{"compound": "sulvanite Cu3VS4", "space_group": "P-43m", "method": "PBE+U", "remark": "without LO-TO splitting", "top zone-centre optical mode [cm^-1]": 436}
{"compound": "zinc-blende ZnS", "space_group": "F-43m", "method": "PBE", "remark": "without LO-TO splitting", "top zone-centre optical mode [cm^-1]": 260, "measured": "highest zone-centre phonon = 277 cm⁻¹ (Raman scattering at room temperature)"}
{"compound": "B1 potassium chloride", "method": "PBEsol", "remark": "without LO-TO splitting", "top zone-centre optical mode [cm^-1]": 138, "measured": "highest zone-centre phonon = 145.4 cm⁻¹"}
{"compound": "NdVO4", "space_group": "I41/amd", "method": "r2SCAN0", "remark": "without LO-TO splitting", "top zone-centre optical mode [cm^-1]": 944, "measured": "highest zone-centre phonon = 871 cm⁻¹ (zircon, single crystal, 298 K, A1g, highest Raman-active mode)"}
{"compound": "layered LCO", "method": "BLYP", "remark": "without LO-TO splitting", "top zone-centre optical mode [cm^-1]": 559, "measured": "highest zone-centre phonon = 595 cm⁻¹ (rhombohedral layered, Raman spectroscopy)"}
{"compound": "LiH", "space_group": "Fm-3m", "method": "revPBE", "remark": "without LO-TO splitting", "top zone-centre optical mode [cm^-1]": 554, "measured": "highest zone-centre phonon = 592 cm⁻¹ (zone-centre TO phonon)"}
{"compound": "α′-gallium(III) sulfide", "space_group": "Cc, No. 9", "method": "revPBE", "remark": "without LO-TO splitting", "top zone-centre optical mode [cm^-1]": 379, "measured": "highest zone-centre phonon = 411 cm⁻¹ (powder, infrared spectroscopy)"}
{"compound": "sphalerite zinc selenide", "method": "PET-OMat, harmonic, on a structure that the potential relaxed and DFT didn't", "remark": "without LO-TO splitting", "top zone-centre optical mode [cm^-1]": 195, "measured": "highest zone-centre phonon = 207 cm⁻¹ (zincblende, Raman scattering)"}
{"compound": "wurtzite gallium nitride", "space_group": "P63mc, No. 186", "method": "optB86b-vdW", "remark": "without LO-TO splitting", "top zone-centre optical mode [cm^-1]": 668, "measured": "highest zone-centre phonon = 692 cm⁻¹ (300 K, inelastic x-ray scattering)"}
{"compound": "orthorhombic neodymium gallate", "method": "PBE", "remark": "without LO-TO splitting", "top zone-centre optical mode [cm^-1]": 632}
{"compound": "cubic ZnCr2O4 (zinc chromite)", "space_group": "Fd-3m, No. 227", "method": "SCAN", "remark": "without LO-TO splitting", "top zone-centre optical mode [cm^-1]": 698, "measured": "highest zone-centre phonon = 688 cm⁻¹ (cubic spinel, single crystal, 300 K, Raman scattering)"}
{"compound": "rutile zinc fluoride", "method": "PBE+D3", "remark": "without LO-TO splitting", "top zone-centre optical mode [cm^-1]": 496, "measured": "highest zone-centre phonon = 522 cm⁻¹ (rutile, B2g Raman)"}